{"compound": "RbFeO3", "space_group": "R-3m", "method": "hybrid DFT (HSE06)", "electronic DOS in a window of about ±0.4 eV centered on the Fermi energy [states/eV per atom]": 0.296}
{"compound": "α-mercury sulfide", "system": "biaxially strained by +1% in the (0001) plane", "method": "PET-OMAD-S+D3(BJ) (machine-learned potential)", "remark": "without LO-TO splitting", "highest-frequency Γ mode without LO–TO splitting [cm^-1]": 325, "experimental value": "unstrained HgS (cinnabar, P3121): highest zone-centre phonon 347.6 cm⁻¹ (powder, Raman spectroscopy)"}
{"compound": "Co2IrAl3", "space_group": "P4/mmm", "method": "hybrid DFT (HSE06)", "remark": "without LO-TO splitting", "highest-frequency Γ mode without LO–TO splitting [cm^-1]": 429}
{"compound": "SrRu2GeAs", "space_group": "I4mm", "method": "HISS", "incompressibility [GPa]": 91}
{"compound": "Bi3SbIn4O12", "space_group": "Pm", "method": "r²SCAN+D4", "remark": "doubtful: it includes the strain energy of another functional's geometry", "ΔH_mix relative to BiInO3 (Pnma) and SbInO3 (Pnma) [meV/atom]": 3.168}
{"compound": "Fr2AgInCl6", "space_group": "Fm-3m", "method": "DFT (r2SCAN)", "average high-frequency dielectric constant": 3.444, "long-wavelength refractive index n∞ averaged over polarisation directions": 1.856, "signed birefringence (nε − nω)": 0.000}
{"compound": "B-type yttria", "system": "shear strain of +3.38% between the [100] and [010] directions", "method": "DFT (PBEsol)", "remark": "without LO-TO splitting", "highest-frequency Γ mode without LO–TO splitting [cm^-1]": 605, "experimental value": "unstrained Y2O3 (Ia-3): highest zone-centre phonon 592 cm⁻¹ (powder, Raman)"}
{"compound": "AgIn2PSe2", "space_group": "I-4m2", "system": "biaxially strained by +1% in the (001) plane", "method": "hybrid DFT (HSE06)", "(001) out-of-plane strain [%]": -1.252}
{"compound": "Ga3AlN3P", "space_group": "R3m", "method": "DFT (r2SCAN)", "lowest optical phonon frequency at Γ (imaginary shown as negative) [cm^-1]": 156.3, "average κL at 300 K [W/(m·K)]": 45.53, "phonon thermal conductivity κph in the plane normal to c at 300 K [W/(m·K)]": 44.78, "c-axis κ_lat at 300 K [W/(m·K)]": 47.03, "average lattice thermal conductivity of the isotopically pure crystal at 300 K [W/(m·K)]": 47.05}
{"compound": "YAl2N3", "space_group": "Cmc21", "system": "at the lattice parameters of InAl2N3", "method": "hybrid DFT (HSE06)", "theoretical VBM–CBM gap [eV]": 3.73}
{"compound": "Pd7In", "space_group": "I4/mmm", "method": "GFN1-xTB (tight binding)", "remark": "without LO-TO splitting", "highest-frequency Γ mode without LO–TO splitting [cm^-1]": 185}
{"compound": "Rb3K3Hg3Te2Se", "space_group": "Imm2", "method": "SevenNet-l3i5+D3(BJ) (machine-learned potential)", "remark": "doubtful: it relaxed to a cell whose proportions differ from the given one's by over 8%", "atomic volume [Å³ per atom]": 35.7}
{"compound": "SrScZn2Ga2", "space_group": "P-3m1", "method": "DFT (r2SCAN)", "resistivity ρ at 300 K [μΩ cm]": 26.1}
{"compound": "YZrAl", "space_group": "P4/nmm", "method": "HSE12s+SOC", "atomic volume [Å³ per atom]": 25.1}
{"compound": "rhombohedral BTO", "system": "biaxially strained by +1.6% in the (0001) plane", "method": "rigid-ion Morse (force field)", "remark": "doubtful", "strain energy [meV/atom]": 7.389, "average of the two in-plane principal stresses (tension taken as positive) [GPa]": 5.618}
{"compound": "Ca2BN2I", "space_group": "R-3m", "method": "DFT (LDA)", "atomic volume [Å³ per atom]": 18.9}
{"compound": "HfSn3Zr4N2", "space_group": "Fmmm", "method": "hybrid DFT (HSE06)", "E_form [eV/atom]": -0.39}
{"compound": "Ta2NiAl3", "space_group": "P63/mmc", "method": "PET-OMat-S (machine-learned potential)", "remark": "without LO-TO splitting", "highest-frequency Γ mode without LO–TO splitting [cm^-1]": 532}
{"compound": "SrLaPt2Ga2", "space_group": "P-3m1", "method": "DFT (PBEsol)", "c33 [GPa]": 72.75, "c44 [GPa]": 23.30, "Drude plasma energy ħω_p averaged over directions [eV]": 4.553, "free-carrier plasma energy in the ab plane [eV]": 5.011, "c-axis Drude plasma frequency [eV]": 3.458, "directionally averaged resistivity–mean free path product [10⁻¹⁶ Ω m²]": 14.22}
{"compound": "NbTaAl10", "space_group": "P312", "method": "hybrid DFT (HSE06)", "atomic volume [Å³ per atom]": 16.1}
{"compound": "HfPdZn2", "space_group": "P4/mmm", "method": "HISS", "theoretical VBM–CBM gap [eV]": 0.00}
{"compound": "tin(II) telluride", "space_group": "Cmc21", "method": "r²SCAN+rVV10", "mass per unit volume [g/cc]": 6.332, "mean NN distance [Å]": 2.928, "a [Å]": 4.475, "b [Å]": 12.36, "unit-cell parameter c [Å]": 4.671, "avg. NN distance at the Sn site (4 neighbors) [Å]": 3.109, "experimental value": "SnTe (cubic, Fm-3m): density 6.445 g/cm³ (298 K)"}
{"compound": "BaO4", "space_group": "C2/c", "method": "hybrid DFT (HSE06)", "atomic volume [Å³ per atom]": 14.2}
{"compound": "Na3ClBr2", "space_group": "P-3m1", "system": "external pressure of 0.5 GPa", "method": "DFT (PBEsol)", "remark": "without LO-TO splitting", "highest-frequency Γ mode without LO–TO splitting [cm^-1]": 218}
{"compound": "Cs2CaMgP2", "space_group": "P-4m2", "method": "PET-MAD-S 1.6 (machine-learned potential)", "lowest optical phonon frequency at Γ (imaginary shown as negative) [cm^-1]": 57.08, "average κL at 300 K [W/(m·K)]": 1.764, "phonon thermal conductivity κph in the plane normal to c at 300 K [W/(m·K)]": 2.135, "c-axis κ_lat at 300 K [W/(m·K)]": 1.023, "average lattice thermal conductivity of the isotopically pure crystal at 300 K [W/(m·K)]": 1.778}
{"compound": "Hf10ZnCd", "space_group": "I4/mmm", "method": "DFT (PBEsol)", "theoretical VBM–CBM gap [eV]": 0.00}
{"compound": "BSeCl", "space_group": "Amm2", "system": "+1% uniaxial strain parallel to [010]", "method": "r²SCAN+rVV10", "atomic volume [Å³ per atom]": 24.2}
{"compound": "SrYCuS3", "space_group": "Cmcm", "method": "DFT (PBEsol)", "atomic volume [Å³ per atom]": 20.9}
{"compound": "Hf2TiN", "space_group": "P63/mmc", "method": "DFT (r2SCAN)", "atomic volume [Å³ per atom]": 16.2}
{"compound": "Ca4Bi6O13", "space_group": "Amm2", "method": "MACE-MPA-0 (machine-learned potential)", "E_form [eV/atom]": -2.00}
{"compound": "Pb6S5Se", "space_group": "C2/m", "method": "DFT (r2SCAN)", "atomic volume [Å³ per atom]": 27.1}
{"compound": "Li4Sr3SnGeN6", "space_group": "Cm", "method": "SevenNet-0 (machine-learned potential)", "elastic Debye temperature θD [K]": 398.3}